Re3TlTe4Cl2 in P-1 was studied in hybrid DFT (HSE06), where its calculated VBM–CBM gap equals 1.30 eV.
Tc2CuLaO6 in R32 was studied in r2SCAN+rVV10, where its calculated VBM–CBM gap equals 0.77 eV.
When Li2WO4 (R-3) is measured, the optical gap is 3.5 eV (indirect-transition Tauc fit, Kubelka-Munk Tauc plot). Li2WO4 (lithium tungsten oxide) in P2/c was studied in hybrid DFT (HSE06), where its calculated VBM–CBM gap equals 4.91 eV.
YI3 in R-3 was studied in HSE06+D3, where its calculated VBM–CBM gap equals 3.47 eV.
Within r2SCANh, RaAlGeH in Pmn21 is found to have a calculated VBM–CBM gap of 1.42 eV.
Within r2SCAN+U, Ga3CoO6 in P-1 is found to have a calculated VBM–CBM gap of 1.90 eV.
Within DFT-PBE, Ni3Ti2LiSb3 in I-4m2 is found to have a calculated VBM–CBM gap of 0.00 eV.
In the lab, MgAl2S4 (Pnma) shows a band gap of 4.14 eV (single crystal, 300 K, optical energy gap). Within HSEsol, MgAl2S4 in Pnma is found to have a calculated VBM–CBM gap of 3.98 eV.
CoNiKSe3 in C222_1 was studied in DFT (r2SCAN), where its calculated VBM–CBM gap equals 0.00 eV.
Within hybrid DFT (HSE06), ordered K1.5Na0.5O in P-4m2 is found to have a calculated VBM–CBM gap of 3.02 eV.
Within r2SCAN+D4, Bi2Sb2TeS5 in P-1 is found to have a calculated VBM–CBM gap of 1.24 eV.
CaHf(BO3)2 in P63/m was studied in hybrid DFT (HSE06), where its calculated VBM–CBM gap equals 6.89 eV.
Within DFT (r2SCAN), Pd2Mn4Ba3As6 in I4/mmm is found to have a calculated VBM–CBM gap of 0.00 eV.
Within hybrid DFT (HSE06), MgZnC2N4 in R-3m is found to have a calculated VBM–CBM gap of 4.17 eV.
Within r2SCAN+U, CuCdFe4O8 in Cm is found to have a calculated VBM–CBM gap of 0.99 eV.
Cd2Cs4TeSe3 in Cm was studied in hybrid DFT (HSE06), where its calculated VBM–CBM gap equals 2.88 eV.
Within hybrid DFT (HSE06), NaLiSc2O4 in Pmma is found to have a calculated VBM–CBM gap of 5.52 eV.
CuRb2I3 in Pnma was studied in HSEsol, where its calculated VBM–CBM gap equals 3.54 eV.
Be3La2Si3N8 in P3 was studied in DFT-PBE, where its calculated VBM–CBM gap equals 1.94 eV.
Within DFT (r2SCAN), Ni2ScSi2 in I4/mmm is found to have a calculated VBM–CBM gap of 0.00 eV.
ReLaO2N in Pnma was studied in DFT (r2SCAN), where its calculated VBM–CBM gap equals 0.27 eV.
NbZrI5 in P-1 was studied in hybrid DFT (HSE06), where its calculated VBM–CBM gap equals 1.45 eV.
BeSr2P2 in P2_1/c was studied in hybrid DFT (HSE06), where its calculated VBM–CBM gap equals 1.70 eV.
Rb3BP2 in C2/c was studied in hybrid DFT (HSE06), where its calculated VBM–CBM gap equals 2.34 eV.
GeSb4Se4 in P-3m1 was studied in HSE06 with spin-orbit coupling, where its calculated VBM–CBM gap equals 0.20 eV.
Measurements on Cs2TiCl6 (Fm-3m) find an optical gap of 2.54 eV (film, optical absorption onset). Within hybrid DFT (HSE06), vacancy-ordered double perovskite cesium hexachlorotitanate is found to have a calculated VBM–CBM gap of 3.61 eV.
Within DFT (r2SCAN), BeLi6SiH4 in I4/mmm is found to have a calculated VBM–CBM gap of 0.00 eV.
Within hybrid DFT (HSE06), Li3Zn2SbO6 in C2/m is found to have a calculated VBM–CBM gap of 4.55 eV.
FeNbB in I4_1/amd was studied in DFT (r2SCAN), where its calculated VBM–CBM gap equals 0.00 eV.
Within hybrid DFT (HSE06), Ba2SrP2O8 in R-3m is found to have a calculated VBM–CBM gap of 7.24 eV.
YBr3 in R-3 was studied in r2SCAN+D4, where its calculated VBM–CBM gap equals 4.37 eV.
Within DFT (r2SCAN), UTlO3 in Fd-3m is found to have a calculated VBM–CBM gap of 0.00 eV.